## L10 PtV, biaxially strained by +4.5% in the (100) plane
LDA results
remark: without LO-TO splitting
highest phonon wavenumber at q = 0 (without LO–TO splitting): 170 cm-1

## tetragonal Ag₃Au in No. 139, biaxially strained by -3% in the (001) plane
PBEsol results
remark: without LO-TO splitting
highest phonon wavenumber at q = 0 (without LO–TO splitting): 170 cm-1

## wurtz-kesterite ZnAg₂SiS₄, biaxially strained by -1.5% in the (010) plane
r²SCAN results
remark: without LO-TO splitting
highest phonon wavenumber at q = 0 (without LO–TO splitting): 521 cm-1

## AlB2-type TiB₂
r²SCAN results
remark: doubtful: two programs disagree under PBEsol
phonon contribution to the basal-plane electrical resistivity at 300 K: 6.275 uOhm cm
phonon-induced electrical resistivity in the c direction at 300 K: 7.924 uOhm cm
observed: resistivity = 9 μΩ cm (298 K), resistivity = 6.5 μΩ cm (single crystal, along c, 293 K)

## TaRuCu2 in I4/mmm
PET-MAD-S 1.6 (machine-learned potential) results
cell volume per atom: 13.6 Å3/atom

## orthorhombic ordered Si₀.₅Ge₀.₅ in No. 25
SOGGA results
cell volume per atom: 21.1 Å3/atom

## CrNbHfN3 in Imm2
r²SCAN results
average DOS within approximately ±0.4 eV of the Fermi level: 0.406 states/eV per atom
DOS spin polarization near EF: 21.10 %
highest phonon frequency at q = 0 for the cell used in the calculation: 644.0 cm-1
maximum spin magnetic moment on a single atom: 2.660 μ_B

## Cu2HgGeTeS2Se in Cm
PBEsol results
cell volume per atom: 22.3 Å3/atom

## tetragonal AgMgSrSi₂ in No. 119
r²SCAN results
heat of formation: -0.38 eV per atom

## orthorhombic NbTi₂Ge₂Si₄ in No. 21
PBEsol results
bulk modulus B0: 156 GPa

## trigonal TiZr₅N₆ in No. 164
PET-OMAD-S (machine-learned potential) results
elastic tensor component C44: 179.2 GPa
Poisson's ratio (Voigt–Reuss–Hill average): 0.266
polycrystalline longitudinal elastic wave velocity vl: 7.712 km s⁻¹
speed of sound (shear waves, polycrystal): 4.357 km s⁻¹
θD from the mean sound velocity: 641.6 K

## cubic Ta₂NaCsO₆ in No. 225
PBEsol results
bulk modulus B0: 200 GPa

## orthorhombic PtGe₂ in No. 58, +2% equibiaxial strain in (001), other strain components zero
HSE06 results
theoretical electronic band gap: 0.00 eV
observed: unstrained PtGe2 (Pnnm): band gap = 0 eV (metallic, no gap)

## monoclinic ZrSSe in No. 11
SOGGA results
theoretical electronic band gap: 0.50 eV
observed: ZrSSe (alloy, P-3m1): band gap = 1.32 eV (optical absorption)

## TbSBr in P4/nmm
PBEsol+U results
cell volume per atom: 22.7 Å3/atom

## MgCd3SeTe3 in P3m1, +1.5% uniaxial strain along [11-20]
rMS-RPBEl results
E_strain: 0.671 meV per atom
uniaxial tensile stress (negative in compression): 0.542 GPa

## tetragonal AlPdCaSi₂ in No. 119
SevenNet-0 (machine-learned potential) results
softest optical mode frequency at q = 0 (negative if unstable): -65.84 cm-1

## tetragonal NiPdIrTa in No. 119
LDA results
average DOS within approximately ±0.2 eV of the Fermi level: 0.681 states/eV per atom
mean Fermi speed: 3.235 10⁵ m/s

## Ta2W3 in R-3m
LDA results
average DOS within approximately ±0.2 eV of the Fermi level: 0.473 states/eV per atom

## Y6In3PN2 in C2/m
HSE06 results
theoretical electronic band gap: 0.00 eV

## trigonal ordered CdSe₀.₅Te₀.₅ in No. 156
HSE06 results
theoretical lowest direct band-gap energy E_dir: 1.053 eV

## rhombohedral ZnHg₂Cd₂S₅ in No. 160, biaxially strained by -0.75% in the (0001) plane
Stillinger-Weber (force field) results
cell volume per atom: 23.6 Å3/atom

## cubic AlRh₂Li in No. 225
OFR2 results
average DOS within approximately ±0.2 eV of the Fermi level: 0.670 states/eV per atom
mean Fermi speed: 5.641 10⁵ m/s

## Mg6HgSe3Te4 in R3m
HISS results
theoretical lowest direct band-gap energy E_dir: 1.919 eV
hole effective mass (harmonic mean over directions): 0.306 m_e

## Lu4N2O3 in C2/m, on the lattice of La4N2O3
DSH+SOC results
theoretical lowest direct band-gap energy E_dir: 3.607 eV

## monoclinic Zn₃HgS₂Se₂ in No. 6, uniaxially strained by +1% along [100]
HSE06 results
cell volume per atom: 23.1 Å3/atom

## orthorhombic NbVN₂ in No. 25
PBEsol results
remark: doubtful
resistivity ρ at 300 K: 24.3 uOhm cm

## monoclinic Sn₂O₃ in No. 12, biaxially strained by +1% in the (001) plane
HSE06+D3(BJ) results
softest optical mode frequency at q = 0 (negative if unstable): 70.98 cm-1

## tetragonal Ru₃NbTaZr in No. 99
MACE-MPA-0 (machine-learned potential) results
remark: without LO-TO splitting
highest phonon wavenumber at q = 0 (without LO–TO splitting): 189 cm-1

## tetragonal SnIrNiTi in No. 119
SevenNet-0 (machine-learned potential) results
softest optical mode frequency at q = 0 (negative if unstable): 68.00 cm-1

## monoclinic MgHg₂CdSSe₃ in No. 6
PET-OMat-S (machine-learned potential) results
cell volume per atom: 28.5 Å3/atom

## trigonal ordered Sn₀.₂₅Ge₀.₇₅C₂ in No. 156
PBEsol results
cell volume per atom: 10.5 Å3/atom